DFT results

beta-iron monoboride (Pnma) | r2SCAN | V/N 8.1 Å³ per atom [measured: volume 8.23 Å³/atom (300 K, diffraction)]
tetragonal lithium hydroxide (P4/nmm) | PBE | V/N 9.8 Å³ per atom [measured: volume 9.08 Å³/atom (diffraction)]
orthorhombic perovskite sodium manganese trifluoride | HSEsol | V/N 12.4 Å³ per atom [measured: volume 12.76 Å³/atom (diffraction)]
rock-salt calcium oxide | PBE | V/N 14.1 Å³ per atom [measured: volume 13.97 Å³/atom (293 K, diffraction)]
monoclinic NaSb (P2_1/c) | MS2 | V/N 29.4 Å³ per atom [measured: volume 29.80 Å³/atom (diffraction)]
orthorhombic CsPbI2Br (Pnma) | PBE+D3 | V/N 44.9 Å³ per atom [measured: CsPbI2Br (P21/m): volume 48.16 Å³/atom (295 K, diffraction)]
rock-salt barium oxide (Fm-3m) | r²SCAN, at 300 K with vibrations | V/N 21.6 Å³ per atom
CaCl2-type calcium bromide (Pnnm) | BEEF-vdW | V/N 34.9 Å³ per atom [measured: volume 32.74 Å³/atom (diffraction)]
sphalerite-type cadmium telluride | LAK | V/N 37.5 Å³ per atom [measured: volume 34.01 Å³/atom (diffraction)]
tetragonal bismuth oxyselenide (I4/mmm) | optB86b-vdW | V/N 18.7 Å³ per atom [measured: volume 18.49 Å³/atom (diffraction)]
rhombohedral potassium metaborate (R-3c) | r2SCAN | V/N 14.2 Å³ per atom [measured: volume 14.37 Å³/atom (diffraction)]
orthorhombic bismuth selenoiodide (Pnma) | vdW-DF3-opt2 | V/N 32.5 Å³ per atom [measured: volume 32.34 Å³/atom (293 K, diffraction)]
hexagonal LuCo3B2 (P6/mmm) | PBEsol | V/N 10.3 Å³ per atom [measured: volume 10.77 Å³/atom (diffraction)]
orthorhombic GdPd (Cmcm) | LDA | V/N 21.3 Å³ per atom [measured: volume 22.41 Å³/atom (diffraction)]
C11b Hf2Cu | OFR2 | V/N 18.2 Å³ per atom [measured: volume 18.64 Å³/atom (diffraction)]
NaCl-type hafnium carbide | BLYP | V/N 13.0 Å³ per atom
orthorhombic IrGe (Pnma) | r²SCAN0 | V/N 15.2 Å³ per atom [measured: volume 15.37 Å³/atom (diffraction)]
cubic ErPt2 (Fd-3m) | BEEF-vdW | V/N 19.0 Å³ per atom [measured: volume 18.11 Å³/atom (diffraction)]
rhombohedral dicalcium nitride (R-3m) | r²SCAN+rVV10 | V/N 23.7 Å³ per atom [measured: volume 24.02 Å³/atom (298 K, diffraction)]
monoclinic zinc tungstate (P2/c) | r²SCAN0 | V/N 10.8 Å³ per atom [measured: volume 11.07 Å³/atom (293 K, diffraction)]
cubic silver phosphate (P-43n) | r2SCAN | V/N 13.6 Å³ per atom [measured: volume 13.68 Å³/atom (diffraction)]
B2 YMg (Pm-3m) | HSE06 | V/N 27.8 Å³ per atom [measured: volume 27.20 Å³/atom (diffraction)]
rutile-type cobalt(II) fluoride | RPBE | V/N 12.7 Å³ per atom [measured: volume 11.68 Å³/atom (diffraction)]
cubic terbium iron garnet (Ia-3d) | revTPSS | V/N 11.8 Å³ per atom [measured: volume 12.02 Å³/atom (diffraction)]